Relaxed structures from a DFT study of Ru on Ba's site in BaTiO3 (R3m)

They can include metastable forms and reference structures, such as a clean host or a free molecule. Learned potentials proposed many of the starting structures, and made any amorphous part.

A periodic cell (Ba11O36RuTi12, charge +5, atomic moments summing to 0.9 μB), relaxed in r2SCAN with forces of up to 0.42 eV/Å left:
60
Lattice="-5.6797 6.5584 -4.6628 2.8399 8.198 4.6628 5.6797 6.5584 -4.6628" pbc="T T T"
Ba 0.055 9.806 -6.907
O -1.466 12.198 -6.937
O 1.392 12.268 -6.881
O -0.006 14.735 -6.877
O 1.451 17.299 -6.842
Ti -0.024 13.062 -6.046
Ti -2.714 8.342 -5.829
Ba -0.009 16.303 -4.667
O -1.466 8.919 -4.619
O 1.39 8.961 -4.577
O 4.243 9.038 -4.626
O -0.014 11.349 -4.566
Ba 2.843 11.438 -4.63
Ba -2.836 11.47 -4.624
O 4.265 13.935 -4.6
O 1.502 13.971 -4.568
O 2.835 16.503 -4.556
O 5.326 6.744 -4.34
Ti 5.662 9.733 -3.65
Ti 0.137 9.803 -3.53
Ti 2.828 14.673 -3.468
Ti 2.617 5.018 -3.35
Ti -2.722 4.787 -3.316
Ba 0.165 12.995 -2.471
Ba 2.877 8.176 -2.354
O -1.462 5.719 -2.299
O 1.376 5.686 -2.265
Ba -2.895 8.121 -2.318
O -1.414 10.604 -2.275
O 1.436 10.603 -2.257
O 2.858 13.094 -2.27
Ba 5.653 13.066 -2.305
O 0.024 17.974 -2.345
O 5.645 18.021 -2.323
O -0.009 8.091 -2.224
O 4.21 10.649 -2.225
O 1.335 15.534 -2.241
O 4.265 15.559 -2.246
O -1.573 15.377 -2.067
O -2.844 13.202 -1.988
Ti -2.736 11.199 -1.258
Ti 2.92 11.424 -1.213
Ti 5.735 16.18 -1.16
Ti -0.093 6.614 -1.105
Ru -2.052 14.273 -0.63
O 1.431 2.516 0.045
Ba 0.013 9.81 0.041
O -1.649 12.53 0.021
O -0.344 14.687 -0.018
Ba 2.806 14.718 0.013
O -0.027 4.866 0.082
O 1.406 7.325 0.075
O 4.185 7.367 0.142
O 2.839 9.808 0.1
O 1.295 12.338 0.067
O 4.34 12.25 0.073
O 5.626 14.658 0.059
Ti 2.77 8.197 0.998
O 1.344 8.994 2.364
Ba 2.827 11.403 2.373

A periodic cell (Ba11O36RuTi12, charge +4), relaxed in r2SCAN with forces of up to 0.76 eV/Å left:
60
Lattice="-5.6797 6.5584 -4.6628 2.8399 8.198 4.6628 5.6797 6.5584 -4.6628" pbc="T T T"
O -0.013 12.745 -8.915
Ba -0.023 9.899 -6.941
O 1.35 17.107 -6.943
O -2.891 9.827 -6.849
O 2.876 9.839 -6.833
O 1.417 12.345 -6.824
O -1.434 12.373 -6.813
Ti -2.682 8.314 -5.787
Ti 2.644 8.328 -5.78
Ti -0.019 12.913 -5.609
Ba -0.021 6.627 -4.608
O -1.484 9.055 -4.57
O 1.457 9.06 -4.566
Ba 2.824 11.535 -4.568
O -1.388 14.015 -4.585
O 1.363 14.002 -4.645
O 4.212 14.01 -4.56
O -2.807 6.541 -4.492
O 2.784 6.558 -4.505
O 4.441 8.847 -4.54
O -0.02 11.495 -4.536
O 2.811 16.397 -4.529
Ti 2.825 14.81 -3.584
Ti 2.937 5.08 -3.494
Ti -2.986 5.096 -3.438
Ti 5.659 10.166 -3.443
Ti -0.029 9.903 -3.228
Ba -0.007 3.494 -2.408
Ba 2.822 8.24 -2.263
Ba -2.852 8.261 -2.265
O 4.276 10.564 -2.299
O 1.377 10.67 -2.256
O -2.846 13.032 -2.254
O 2.83 13.105 -2.252
O -1.415 5.819 -2.204
O 1.375 5.832 -2.188
O -0.01 8.251 -2.232
O -1.406 10.667 -2.225
Ba -0.024 13.207 -2.188
Ba 5.691 13.244 -2.21
O 1.343 15.614 -2.23
O 4.289 15.629 -2.221
Ti -0.039 6.618 -1.208
Ti 2.804 11.67 -1.068
Ti -2.821 11.693 -1.027
Ru -0.006 0.933 -0.536
O 1.446 12.318 0.05
O 1.223 2.292 0.103
O -0.017 5.001 0.09
Ba 2.821 4.955 0.089
Ba -0.004 9.914 0.119
Ba 5.657 9.937 0.1
O -1.403 12.272 0.109
O 4.246 12.337 0.053
O 7.054 12.281 0.091
O 1.419 7.469 0.156
O 2.846 9.827 0.165
Ti 2.835 8.224 1.068
O 4.085 9.047 2.666
O 1.585 9.06 2.66

A periodic cell (Ba25O78RuTi26), relaxed in r2SCAN:
130
Lattice="-2.8399 11.4772 -4.6628 -8.5196 -1.6396 -9.3255 -5.6797 6.5584 9.3255" pbc="T T T"
O -9.918 4.126 -11.563
O -9.964 9.005 -11.546
Ti -11.381 9.826 -10.658
Ba -8.533 8.201 -9.318
O -8.504 3.213 -9.23
O -9.968 5.741 -9.223
O -11.371 8.161 -9.229
O -12.821 10.666 -9.227
O -9.906 10.677 -9.231
O -7.122 10.67 -9.234
O -14.205 13.086 -9.233
Ti -8.523 11.462 -8.255
Ti -8.604 1.572 -8.249
Ti -11.364 6.564 -8.243
Ba -8.524 4.904 -6.994
Ba -11.358 9.836 -7.005
Ba -5.637 9.867 -6.955
O -8.545 -0.007 -6.882
O -7.048 2.443 -6.931
O -9.957 2.472 -6.884
O -11.364 4.888 -6.886
O -5.675 4.901 -6.889
O -12.811 7.393 -6.892
O -9.901 7.403 -6.898
O -7.108 7.401 -6.896
O -8.505 9.826 -6.9
O -12.743 12.31 -6.897
O -9.942 12.314 -6.887
Ti -11.368 3.269 -5.907
Ti -5.691 3.265 -5.918
Ti -8.489 8.215 -5.905
Ti -11.347 13.115 -5.906
Ba -8.521 1.632 -4.659
Ba -11.331 6.57 -4.685
Ba -5.679 6.566 -4.66
Ba -14.187 11.463 -4.665
Ba -8.508 11.475 -4.659
O -5.676 1.613 -4.564
O -9.915 4.117 -4.554
O -7.123 4.098 -4.578
O -4.233 4.111 -4.557
O -8.513 6.53 -4.563
O -12.749 9.027 -4.564
O -9.962 9.041 -4.563
O -7.075 9.038 -4.566
O -4.293 9.004 -4.556
O -11.365 11.462 -4.564
O -5.714 11.469 -4.553
O -12.84 13.995 -4.565
O -9.931 13.951 -4.553
O -15.593 13.811 -4.513
Ti -8.506 4.916 -3.579
Ti -2.843 4.908 -3.573
Ti -11.351 9.846 -3.578
Ti -5.61 9.881 -3.601
Ti -14.306 14.723 -3.587
O -12.661 5.817 -2.443
Ba -11.332 3.264 -2.336
Ba -5.658 3.266 -2.324
Ba -14.194 8.233 -2.338
Ba -8.49 8.217 -2.336
Ba -2.865 8.201 -2.319
Ba -11.383 13.132 -2.336
Ba -5.691 13.1 -2.314
O -12.78 15.638 -2.268
O -4.131 0.834 -2.239
O -2.8 3.241 -2.24
O -8.504 3.25 -2.229
O -7.069 5.739 -2.238
O -4.28 5.742 -2.227
O -9.931 5.755 -2.208
O -11.342 8.205 -2.209
O -5.684 8.155 -2.213
O -4.282 10.649 -2.214
O -12.806 10.688 -2.229
O -9.931 10.688 -2.235
O -7.147 10.685 -2.21
O -14.204 13.102 -2.218
O -8.533 13.107 -2.222
Ti -5.68 6.552 -1.25
Ti -2.797 1.639 -1.173
Ti -11.285 6.603 -1.223
Ti -14.21 11.48 -1.246
Ti -8.533 11.483 -1.248
Ru -13.653 5.242 -0.833
O -11.643 4.848 -0.025
Ba -8.514 4.904 0.013
Ba -2.854 4.938 0.005
O -12.985 7.179 -0.023
Ba -5.693 9.834 0.01
Ba -11.375 9.861 0.013
Ba -8.528 14.752 0.01
O -4.299 2.468 0.092
O -5.698 4.888 0.107
O -9.992 7.355 0.111
O -7.167 7.383 0.103
O -4.252 7.39 0.115
O -8.557 9.794 0.105
O -12.764 12.318 0.11
O -9.98 12.319 0.111
O -7.097 12.31 0.114
O -11.382 14.74 0.085
O -1.521 2.559 0.153
Ti -5.683 3.276 1.093
Ti -8.517 8.211 1.116
Ti -11.375 13.135 1.084
Ti -5.683 13.108 1.082
Ba -11.416 6.534 2.306
Ba -5.691 6.548 2.342
Ba -8.53 11.505 2.345
O -7.136 4.125 2.445
O -4.237 4.104 2.42
O -8.527 6.547 2.442
O -9.957 9.027 2.434
O -7.095 9.036 2.406
O -5.689 11.456 2.433
O -9.884 14.045 2.419
O -7.135 14.001 2.433
O -8.401 16.573 2.653
Ti -8.558 4.921 3.413
Ti -5.686 9.827 3.423
Ti -8.5 14.782 3.494
O -4.301 5.722 4.743
Ba -8.531 8.204 4.672
O -5.718 8.188 4.733
O -7.129 10.681 4.749
O -7.08 5.763 4.832
O -8.536 13.099 4.75
Ti -5.651 6.569 5.747
O -6.898 7.411 7.327

A periodic cell (Ba25O78RuTi26, charge +2, atomic moments summing to 1.9 μB), relaxed in r2SCAN with forces of up to 0.11 eV/Å left:
130
Lattice="-2.8399 11.4772 -4.6628 -8.5196 -1.6396 -9.3255 -5.6797 6.5584 9.3255" pbc="T T T"
O -9.917 4.114 -11.551
O -9.904 9.003 -11.53
Ti -11.328 9.819 -10.648
Ba -8.511 8.185 -9.299
O -8.535 3.179 -9.213
O -9.949 5.735 -9.198
O -11.335 8.162 -9.208
O -12.807 10.687 -9.214
O -9.89 10.67 -9.222
O -7.085 10.663 -9.228
O -14.194 13.1 -9.224
Ti -8.386 1.592 -8.213
Ti -11.344 6.564 -8.232
Ti -8.563 11.48 -8.215
Ba -8.514 4.901 -6.985
Ba -11.351 9.85 -6.992
Ba -5.732 9.797 -6.98
O -8.487 -0.018 -6.871
O -9.987 2.427 -6.93
O -7.084 2.47 -6.871
O -11.366 4.879 -6.863
O -5.668 4.889 -6.876
O -12.814 7.404 -6.888
O -9.926 7.386 -6.868
O -7.138 7.387 -6.876
O -8.527 9.808 -6.882
O -12.767 12.323 -6.887
O -9.959 12.315 -6.899
Ti -11.33 3.241 -5.913
Ti -5.659 3.28 -5.899
Ti -8.538 8.185 -5.891
Ti -11.408 13.141 -5.887
Ba -5.706 6.525 -4.653
O -5.166 11.39 -4.721
Ba -8.515 1.637 -4.643
O -9.916 4.101 -4.565
O -4.234 4.114 -4.552
Ba -11.343 6.568 -4.643
O -12.76 9.035 -4.58
O -7.017 9.106 -4.55
O -11.342 11.442 -4.557
Ba -14.189 11.501 -4.645
Ba -8.543 11.466 -4.643
O -12.773 13.939 -4.567
O -9.853 13.952 -4.557
O -5.661 1.608 -4.541
O -7.136 4.113 -4.539
O -8.522 6.544 -4.534
O -4.271 8.866 -4.47
O -9.957 9.027 -4.541
O -15.578 13.923 -4.542
Ti -8.544 4.899 -3.575
Ti -2.828 4.927 -3.573
Ti -11.364 9.85 -3.572
Ti -14.272 14.802 -3.581
Ti -5.573 9.699 -3.504
Ba -11.404 3.309 -2.258
Ba -5.728 3.293 -2.314
Ba -8.505 8.205 -2.322
Ba -2.798 8.193 -2.288
Ba -14.18 8.258 -2.328
O -7.083 10.732 -2.27
Ba -11.374 13.117 -2.322
Ba -5.604 13.08 -2.348
O -4.224 0.828 -2.193
O -8.533 3.269 -2.221
O -2.849 3.291 -2.219
O -10.073 5.729 -2.23
O -7.084 5.77 -2.197
O -4.293 5.771 -2.232
O -11.408 8.12 -2.221
O -5.683 8.206 -2.218
O -4.222 10.638 -2.196
O -12.788 10.665 -2.227
O -9.893 10.668 -2.226
O -14.185 13.07 -2.205
O -8.499 13.111 -2.236
O -12.726 15.586 -2.21
O -13.111 5.731 -1.819
Ti -8.475 11.495 -1.267
Ti -2.981 1.76 -1.195
Ti -5.668 6.518 -1.215
Ti -14.189 11.49 -1.238
Ti -11.284 6.624 -1.086
O -1.134 2.183 -0.069
Ba -8.522 4.912 0.027
Ba -2.823 4.951 0.034
Ba -5.646 9.85 0.018
Ba -11.323 9.878 0.012
Ba -8.515 14.731 0.028
O -4.14 2.408 0.107
O -11.307 4.894 0.135
O -5.638 4.889 0.092
O -9.916 7.372 0.068
O -7.112 7.392 0.128
O -4.226 7.385 0.112
O -8.49 9.803 0.098
O -12.749 12.292 0.117
O -9.95 12.324 0.117
O -7.072 12.319 0.1
O -11.349 14.72 0.097
O -12.653 7.47 0.19
Ti -8.444 8.242 1.123
Ti -11.351 13.118 1.089
Ti -5.655 13.13 1.067
Ti -5.764 3.33 1.199
Ba -5.659 6.566 2.337
Ba -8.512 11.507 2.34
O -7.068 4.088 2.393
O -4.238 4.108 2.449
Ba -11.343 6.545 2.371
O -8.505 6.521 2.443
O -9.961 9.029 2.435
O -7.095 9.024 2.43
O -5.698 11.466 2.446
O -9.911 14.005 2.447
O -7.176 14.064 2.442
O -8.69 16.606 2.732
Ti -5.652 9.871 3.425
Ti -8.587 4.946 3.462
Ti -8.544 14.747 3.528
O -7.057 5.714 4.748
Ba -8.537 8.213 4.663
O -5.653 8.164 4.78
O -7.129 10.668 4.771
O -8.503 13.099 4.75
O -4.277 5.744 4.871
Ti -5.713 6.545 5.687
O -7.156 7.411 6.981
Ru -6.192 6.857 8.531

A periodic cell (Ba25O78RuTi26, charge +4), relaxed in r2SCAN with forces of up to 0.11 eV/Å left:
130
Lattice="-2.8399 11.4772 -4.6628 -8.5196 -1.6396 -9.3255 -5.6797 6.5584 9.3255" pbc="T T T"
O -9.958 4.152 -11.57
O -9.971 9.105 -11.461
Ti -11.39 9.592 -10.325
O -8.54 3.316 -9.258
Ba -8.502 8.224 -9.262
O -12.736 10.75 -9.311
O -9.963 10.742 -9.272
O -9.973 5.778 -9.196
O -11.379 8.198 -9.19
O -7.123 10.691 -9.225
O -14.184 13.152 -9.239
Ti -8.566 11.511 -8.23
Ti -8.534 1.949 -8.132
Ti -11.326 6.441 -8.111
O -7.158 2.323 -6.975
O -9.93 2.354 -6.959
O -11.331 4.909 -6.895
O -5.711 4.874 -6.88
Ba -8.488 5.017 -6.913
O -9.945 7.407 -6.872
O -7.126 7.427 -6.877
O -8.541 9.845 -6.898
Ba -11.354 9.87 -6.937
Ba -5.679 9.868 -6.938
O -12.741 12.344 -6.89
O -9.948 12.34 -6.88
O -12.837 7.402 -6.848
Ti -8.478 8.268 -5.861
Ti -11.377 13.16 -5.879
Ti -11.418 3.28 -5.781
Ti -5.551 3.369 -5.783
Ba -14.189 11.541 -4.664
Ba -8.52 1.699 -4.567
O -9.913 4.119 -4.576
O -7.134 4.116 -4.567
O -4.285 4.102 -4.578
Ba -11.334 6.616 -4.621
Ba -5.676 6.605 -4.635
O -7.108 9.045 -4.566
O -4.313 8.993 -4.583
O -12.778 9.07 -4.571
Ba -8.539 11.493 -4.626
O -15.57 13.912 -4.578
O -5.695 1.632 -4.546
O -8.523 6.545 -4.539
O -9.984 9.062 -4.528
O -11.359 11.476 -4.543
O -5.745 11.457 -4.54
O -12.801 13.982 -4.541
O -2.838 11.077 -4.246
Ti -8.498 4.946 -3.57
Ti -5.6 9.905 -3.574
Ti -14.265 14.82 -3.596
Ti -2.778 5.03 -3.514
Ti -11.338 9.898 -3.549
Ba -14.196 8.398 -2.418
Ba -11.361 3.313 -2.261
Ba -5.704 3.329 -2.289
Ba -8.478 8.245 -2.315
Ba -2.85 8.233 -2.338
Ba -5.737 13.088 -2.272
Ba -11.372 13.165 -2.312
O -4.201 0.848 -2.236
O -2.789 3.229 -2.175
O -8.521 3.279 -2.217
O -10.013 5.772 -2.238
O -7.094 5.769 -2.215
O -4.29 5.755 -2.222
O -11.424 8.172 -2.175
O -5.675 8.18 -2.202
O -12.828 10.739 -2.215
O -9.946 10.689 -2.215
O -7.155 10.687 -2.196
O -4.282 10.693 -2.161
O -8.509 13.113 -2.217
O -14.226 13.153 -2.207
O -12.738 15.621 -2.196
O -12.947 5.769 -1.989
Ti -5.682 6.595 -1.238
Ti -8.529 11.496 -1.238
Ti -14.165 11.607 -1.23
Ti -3.019 1.708 -1.123
Ti -11.188 6.636 -1.128
Ru -14.2 5.835 -0.526
Ba -8.512 4.943 0.037
Ba -2.897 4.969 0.017
Ba -5.711 9.837 0.042
Ba -11.322 9.916 0.044
Ba -8.541 14.755 0.039
O -1.239 2.253 0.132
O -7.052 2.504 0.124
O -4.206 2.486 0.108
O -11.302 4.921 0.121
O -5.666 4.902 0.135
O -12.983 7.19 0.124
O -9.997 7.415 0.102
O -7.156 7.417 0.128
O -4.229 7.407 0.138
O -8.54 9.832 0.137
O -12.783 12.346 0.103
O -9.977 12.334 0.119
O -7.049 12.346 0.11
O -11.352 14.764 0.12
Ti -11.337 13.177 1.112
Ti -5.715 13.163 1.132
Ti -5.782 3.353 1.181
Ti -8.453 8.28 1.181
O -7.08 4.13 2.435
Ba -11.331 6.556 2.378
Ba -5.701 6.593 2.353
O -7.116 9.042 2.439
Ba -8.506 11.545 2.367
O -5.659 11.472 2.407
O -9.917 13.965 2.435
O -7.085 13.966 2.402
O -8.506 16.355 2.376
O -4.205 4.153 2.474
O -8.534 6.552 2.455
O -9.98 9.036 2.457
Ti -5.641 9.9 3.445
Ti -8.533 14.866 3.437
Ti -8.591 4.966 3.462
Ba -8.519 8.246 4.712
O -7.082 5.813 4.817
O -4.231 5.792 4.772
O -5.677 8.188 4.84
O -7.144 10.707 4.763
O -8.529 13.095 4.775
Ti -5.684 6.552 5.737
O -6.923 7.392 7.326

A periodic cell (Ba25O78RuTi26, charge -2), relaxed in r2SCAN with forces of up to 0.16 eV/Å left:
130
Lattice="-2.8399 11.4772 -4.6628 -8.5196 -1.6396 -9.3255 -5.6797 6.5584 9.3255" pbc="T T T"
O -9.983 8.863 -11.588
O -9.922 4.071 -11.546
Ti -11.227 9.89 -10.492
O -9.922 10.645 -9.295
O -8.479 3.243 -9.197
O -9.941 5.734 -9.198
O -11.322 8.163 -9.206
Ba -8.452 8.214 -9.237
O -12.776 10.671 -9.171
O -14.153 13.085 -9.165
O -7.056 10.652 -9.125
Ti -11.252 6.597 -8.156
Ti -8.421 1.6 -8.087
Ti -8.372 11.531 -8.028
O -8.685 0.019 -6.892
O -7.053 2.406 -6.878
Ba -8.472 4.915 -6.93
O -9.935 7.359 -6.896
O -7.117 7.375 -6.88
Ba -11.303 9.842 -6.942
O -8.519 9.808 -6.87
Ba -5.569 9.867 -6.869
O -9.93 2.49 -6.839
O -11.323 4.882 -6.836
O -5.679 4.886 -6.839
O -12.773 7.394 -6.846
O -12.715 12.306 -6.835
O -9.928 12.286 -6.837
Ti -11.312 3.285 -5.831
Ti -5.575 3.351 -5.768
Ti -8.392 8.24 -5.787
Ti -11.328 13.132 -5.817
Ba -8.455 1.644 -4.576
Ba -11.292 6.566 -4.605
Ba -5.621 6.579 -4.578
O -7.115 8.985 -4.598
Ba -14.141 11.481 -4.579
Ba -8.467 11.476 -4.572
O -15.577 13.848 -4.582
O -5.64 1.624 -4.458
O -9.872 4.107 -4.489
O -7.085 4.104 -4.511
O -4.247 4.102 -4.533
O -8.486 6.519 -4.518
O -12.726 9.011 -4.51
O -9.939 9.02 -4.518
O -4.257 8.975 -4.545
O -11.322 11.439 -4.497
O -5.693 11.455 -4.537
O -9.89 13.94 -4.497
O -12.758 13.954 -4.526
Ti -8.461 4.932 -3.49
Ti -2.729 4.948 -3.453
Ti -11.307 9.832 -3.496
Ti -5.45 9.938 -3.466
Ti -14.102 14.797 -3.395
O -12.701 5.751 -2.296
Ba -8.452 8.206 -2.272
Ba -2.783 8.186 -2.263
Ba -5.652 13.116 -2.269
O -12.809 15.583 -2.251
O -4.256 0.778 -2.197
O -8.468 3.242 -2.169
O -2.823 3.221 -2.188
Ba -11.307 3.293 -2.229
Ba -5.61 3.286 -2.235
O -9.908 5.749 -2.16
O -7.048 5.741 -2.173
O -4.254 5.733 -2.172
Ba -14.136 8.196 -2.232
O -11.305 8.166 -2.169
O -5.651 8.154 -2.195
O -12.763 10.644 -2.189
O -4.298 10.615 -2.201
O -9.892 10.655 -2.174
O -7.108 10.668 -2.184
O -14.161 13.072 -2.21
Ba -11.316 13.123 -2.244
O -8.496 13.083 -2.157
Ti -5.598 6.587 -1.165
Ti -8.468 11.478 -1.178
Ti -2.615 1.647 -1.076
Ti -11.279 6.567 -1.123
Ti -14.075 11.478 -1.103
O -12.817 7.329 0.042
O -1.446 2.504 0.099
O -11.419 4.871 0.065
Ba -8.462 4.927 0.102
Ba -2.781 4.928 0.071
O -4.23 7.378 0.136
Ba -11.311 9.839 0.1
Ba -5.609 9.845 0.069
O -12.79 12.266 0.09
O -11.344 14.726 0.119
Ba -8.44 14.759 0.104
O -4.273 2.469 0.173
O -5.657 4.887 0.176
O -9.903 7.374 0.177
O -7.089 7.402 0.151
O -8.476 9.807 0.158
O -9.951 12.285 0.151
O -7.046 12.298 0.151
Ti -5.625 3.282 1.158
Ru -13.056 5.591 1.172
Ti -8.416 8.231 1.173
Ti -5.635 13.126 1.16
Ti -11.23 13.177 1.225
Ba -5.598 6.572 2.421
Ba -8.455 11.519 2.426
O -9.978 13.908 2.404
O -8.473 16.356 2.425
O -7.09 4.09 2.5
O -4.203 4.099 2.496
O -8.41 6.529 2.499
O -7.046 9.029 2.468
O -9.896 9.092 2.504
O -5.637 11.442 2.497
O -7.095 13.938 2.47
Ba -11.032 6.71 2.66
Ti -5.61 9.841 3.504
Ti -8.328 4.961 3.609
Ti -8.357 14.909 3.602
O -7.071 5.698 4.785
O -4.239 5.74 4.81
Ba -8.426 8.226 4.785
O -5.647 8.159 4.804
O -7.09 10.655 4.809
O -8.503 13.058 4.816
Ti -5.51 6.614 5.957
O -7.085 7.391 7.095

A periodic cell (Ba25O78RuTi26, charge -1, atomic moments summing to 1 μB), relaxed in r2SCAN with forces of up to 0.12 eV/Å left:
130
Lattice="-2.8399 11.4772 -4.6628 -8.5196 -1.6396 -9.3255 -5.6797 6.5584 9.3255" pbc="T T T"
O -9.985 8.969 -11.587
O -9.923 4.082 -11.54
Ti -11.296 9.86 -10.327
O -9.946 10.628 -9.283
O -8.474 3.245 -9.188
O -9.927 5.746 -9.188
O -11.325 8.19 -9.207
Ba -8.448 8.222 -9.21
O -12.739 10.648 -9.203
O -7.078 10.661 -9.153
O -14.134 13.101 -9.183
Ti -11.246 6.556 -8.107
Ti -8.461 1.737 -8.026
Ti -8.342 11.537 -8.028
O -8.544 -0.044 -6.921
O -7.088 2.412 -6.899
O -9.886 2.458 -6.868
Ba -8.462 4.945 -6.887
O -9.923 7.376 -6.886
O -7.097 7.384 -6.863
Ba -11.298 9.84 -6.895
O -8.501 9.818 -6.863
Ba -5.561 9.872 -6.87
O -11.3 4.9 -6.85
O -5.661 4.887 -6.835
O -12.764 7.395 -6.839
O -12.705 12.317 -6.847
O -9.916 12.294 -6.841
Ti -11.349 3.297 -5.754
Ti -8.375 8.244 -5.768
Ti -11.284 13.116 -5.813
Ti -5.527 3.363 -5.73
Ba -8.461 1.652 -4.553
Ba -11.278 6.574 -4.586
Ba -5.606 6.584 -4.561
O -7.091 8.997 -4.582
Ba -14.123 11.481 -4.575
Ba -8.449 11.481 -4.56
O -15.579 13.866 -4.569
O -5.645 1.612 -4.487
O -9.859 4.115 -4.5
O -7.072 4.103 -4.507
O -4.244 4.088 -4.542
O -8.473 6.532 -4.509
O -12.725 9.029 -4.517
O -9.929 9.033 -4.504
O -4.235 8.984 -4.546
O -11.318 11.468 -4.507
O -5.671 11.454 -4.532
O -9.878 13.947 -4.508
O -12.769 13.969 -4.512
Ti -8.435 4.922 -3.474
Ti -11.274 9.853 -3.471
Ti -5.463 9.94 -3.458
Ti -2.684 4.978 -3.42
Ti -14.057 14.757 -3.38
O -12.705 5.752 -2.281
Ba -8.427 8.213 -2.257
O -4.239 0.786 -2.215
O -2.797 3.221 -2.175
Ba -11.293 3.305 -2.22
O -8.46 3.259 -2.169
Ba -5.593 3.292 -2.221
O -7.036 5.749 -2.174
O -4.236 5.738 -2.174
O -9.91 5.755 -2.153
Ba -14.113 8.208 -2.211
O -11.314 8.19 -2.16
O -5.632 8.159 -2.187
Ba -2.778 8.215 -2.239
O -4.284 10.624 -2.204
O -12.766 10.671 -2.176
O -9.888 10.67 -2.186
O -7.089 10.67 -2.185
O -14.163 13.103 -2.201
Ba -11.271 13.125 -2.236
O -8.477 13.099 -2.166
Ba -5.62 13.123 -2.238
O -12.807 15.576 -2.241
Ti -5.582 6.581 -1.151
Ti -8.436 11.474 -1.151
Ti -2.605 1.669 -1.056
Ti -11.228 6.612 -1.116
Ti -14.049 11.519 -1.085
O -1.426 2.485 0.109
O -11.436 4.899 0.119
Ba -8.432 4.93 0.101
Ba -2.791 4.937 0.095
O -12.811 7.281 0.121
O -9.915 7.375 0.149
O -4.213 7.389 0.144
Ba -5.618 9.839 0.095
Ba -11.28 9.855 0.113
O -12.788 12.276 0.099
O -7.035 12.312 0.144
O -11.335 14.731 0.136
Ba -8.437 14.767 0.102
O -4.244 2.462 0.167
O -5.636 4.89 0.174
O -7.087 7.4 0.161
O -8.476 9.821 0.154
O -9.939 12.299 0.159
Ru -13.265 5.431 0.93
Ti -5.601 3.267 1.174
Ti -8.389 8.236 1.214
Ti -5.666 13.143 1.235
Ti -11.202 13.187 1.248
Ba -5.599 6.571 2.432
Ba -8.435 11.514 2.435
O -9.944 13.917 2.422
O -8.449 16.353 2.428
O -7.09 4.104 2.497
O -4.183 4.112 2.49
O -8.452 6.538 2.494
O -7.053 9.033 2.464
O -9.915 9.058 2.502
O -5.625 11.466 2.478
O -7.048 13.935 2.453
Ba -11.132 6.667 2.578
Ti -5.578 9.844 3.544
Ti -8.331 4.972 3.606
Ti -8.376 14.921 3.624
O -7.074 5.712 4.778
O -4.196 5.733 4.788
Ba -8.408 8.231 4.783
O -5.624 8.171 4.808
O -7.076 10.662 4.82
O -8.482 13.066 4.817
Ti -5.531 6.642 5.997
O -7.056 7.386 7.095
